First-principles data

According to hybrid DFT (HSE06), Ir2BiAsS2 (space group P21) has a conduction-band effective mass of 0.64 m_0.

At the PET-OMat-S (machine-learned potential) level, GdMnRuSi2 (space group I-4m2) shows a lowest zone-center optical phonon frequency (negative if imaginary) of 130.4 1/cm.

At the DFT (PBEsol) level, the Ti-W-Al compound TiWAl10 (space group P312, no. 149) (biaxial ε_∥ = +1.5%, (0001) plane) (remark: doubtful) shows a total magnetic moment per atom of 0.03 Bohr magnetons per atom.

According to SevenNet-l3i5 (machine-learned potential), LuVAsO (space group Pmma, no. 51) has a G_Hill of 32.60 GPa, a VRH Young's modulus of 88.65 GPa, a Poisson's ratio (Hill) of 0.360, a speed of sound (longitudinal, polycrystalline) of 4.475 km s⁻¹, a v_t (polycrystal) of 2.095 km s⁻¹ and a Debye temperature Θ_D from the average sound velocity of 269.4 K.

At the rev-vdW-DF2 level, the Pt-In compound Pt3In (space group I4/mmm, no. 139) shows an average volume per atom of 16.6 Å³ per atom. Experiment gives Pt3In (Pm-3m) a volume of 15.86 Å³/atom (diffraction).

According to DFT (PBEsol), barium strontium gold oxide (Ba3SrAu2O) (space group Cmme, no. 67) has an electronic DOS in a window of about ±0.4 eV centered on the Fermi energy of 0.770 states/eV per atom and a relative energy vs. Immm ordering of -2.005 meV atom⁻¹.

At the DFT (PBEsol) level, Al2NP (space group R3m, no. 160) shows an average volume per atom of 15.0 Å³ per atom.

According to hybrid DFT (HSE06), the Ru-Rh-Ni-Cu compound RuRhNiCu (space group Cmm2, no. 35) has an electronic DOS in a window of about ±0.2 eV centered on the Fermi energy of 0.755 states/eV per atom and an average Fermi velocity of 4.821 10⁵ m/s.